Ga2PAs [Pmc21], neutral P vacancy (site 1 of 2), 32-atom cell by HSE06 → computed largest spacing between adjacent energy levels near the Fermi level 0.300 eV [experiment: undoped GaP0.5As0.5 (alloy, F-43m): band gap 2.05 eV]
Ga₂Te₅ (digallium pentatelluride) [No. 87], Te-site Pt (PtTe) (4-fold site), 1 in every 20 substituted by r²SCAN → computed largest spacing between adjacent energy levels near the Fermi level 1.354 eV, computed electronic gap between occupied and empty levels 1.354 eV [experiment: Ga2Te5 (I4/m): smallest direct gap 1.36 eV (film, optical absorption corrected for scattering)]
Al₄P₂AsSb [No. 38], neutral antisite Al on the Sb sublattice (AlSb), supercell size: 32 atoms by HSEsol → computed largest spacing between adjacent energy levels near the Fermi level 0.286 eV, computed electronic gap between occupied and empty levels 0.286 eV, total spin moment per cell 0.000 μ_B, maximum local spin moment 0.000 μ_B
2H-BaNiO3 [P63/mmc] by r2SCANh → computed largest spacing between adjacent energy levels near the Fermi level 2.870 eV, computed electronic gap between occupied and empty levels 2.870 eV
Au₃K₃As₂ [No. 166], neutral K vacancy (VK) (18-fold site), supercell size: 32 atoms by MS0 → computed largest spacing between adjacent energy levels near the Fermi level 1.247 eV, computed electronic gap between occupied and empty levels 0.000 eV
V2IrCoGe2 [Pm], Ni substituting for Ir (site 3 of 4), 1 in 8 by r²SCAN → computed largest spacing between adjacent energy levels near the Fermi level 0.637 eV, computed electronic gap between occupied and empty levels 0.000 eV
ZrGe2N4 [R3m], In substituting for Ge (3-fold site), 1 in 8 by PBEsol (remark: doubtful: the moment doesn't fit the electron count, so bands are partly filled on this k-mesh) → computed largest spacing between adjacent energy levels near the Fermi level 1.230 eV, computed electronic gap between occupied and empty levels 0.000 eV
Nb₂TiMgO₈ [No. 5], Nb-site Ge (GeNb) (8-fold site), 1 in every 4 substituted by HSE06 → computed largest spacing between adjacent energy levels near the Fermi level 3.421 eV, computed electronic gap between occupied and empty levels 0.000 eV, total spin moment per cell 1 μ_B, maximum local spin moment 0.257 μ_B
LiMnPO₄ (lithium manganese(II) phosphate) [No. 63], neutral P vacancy (VP), supercell size: 28 atoms by HSE06 (remark: not the ground state) → computed largest spacing between adjacent energy levels near the Fermi level 1.313 eV, computed electronic gap between occupied and empty levels 0.601 eV, total spin moment per cell 15 μ_B, maximum local spin moment 3.490 μ_B
ZnCd₂S₂Se [No. 8], neutral Se vacancy (VSe) (site 1 of 2), supercell size: 24 atoms by GW (G0W0@r2SCAN) → computed largest spacing between adjacent energy levels near the Fermi level 1.968 eV, computed electronic gap between occupied and empty levels 1.968 eV
Nb3Ni5Sb5 [C2] by HSE06 → computed largest spacing between adjacent energy levels near the Fermi level 0.708 eV, computed electronic gap between occupied and empty levels 0.708 eV
Sn₂Ge₂S₃Se₅, Ge-site Al (AlGe) (next to 2 S and 4 Se) in a sheet, 1 in every 4 substituted by HSE06 → computed largest spacing between adjacent energy levels near the Fermi level 1.083 eV, computed electronic gap between occupied and empty levels 0.000 eV